| Formula | Symmetry | observed | Theory | Cell volume per atom [Å³/atom] |
|---|---|---|---|---|
| TbNbRu2 | Fm-3m, cubic | - | DFT (r2SCAN) | 17 |
| Ni3PbBiS2 | R-3m, rhombohedral | - | DFT (r2SCAN) | 18 |
| InCl | Cmcm, orthorhombic | InCl (P213): volume = 29.56 Å³/atom (diffraction) | optB86b-vdW | 29 |
| Rb2PdCl4 | P4/mmm | - | r2SCAN+rVV10 | 31 |
| NaSnP | P63mc | - | rev-vdW-DF2 | 26 |
| Bi2Sn2S5 | P-3m1, trigonal | - | r2SCAN+rVV10 | 25 |
| CsTiCuAs2 | I-4m2 | - | DFT-PBE | 26 |
| SrIrGe3 | I4mm, tetragonal | - | DFT (r2SCAN) | 20 |